Computed values

Task: estimate the r2SCAN result for trigonal lithium hexafluorozirconate.
Answer: volume 10.9 A^3/atom
As measured, it has a volume of 11.09 Å³/atom (diffraction).

Q: What does MACE-MPA-0 (machine-learned potential) give for PbCO2Cl (C2/m) (-2% biaxial strain in the (010) plane)?
A: The volume is 17.2 A^3/atom.

Q: What does MACE-MPA-0 (machine-learned potential) give for ordered Mg₀.₅Cd₀.₅S₀.₂₅Te₀.₇₅ (Pmm2, #25)?
A: The volume is 32.8 A^3/atom.

Task: estimate the PET-MAD-S 1.6 (machine-learned potential) result for K2CaMgP2 (P-4m2).
Answer: volume 28.0 A^3/atom